Ce6Mg23Si (Fm-3m): theory against experiment

### Volume
| source | value | notes |
|---|---|---|
| r²SCAN | 25.8 Å³/atom | calculated |
| measured | 25.86 Å³/atom | 298 K, diffraction |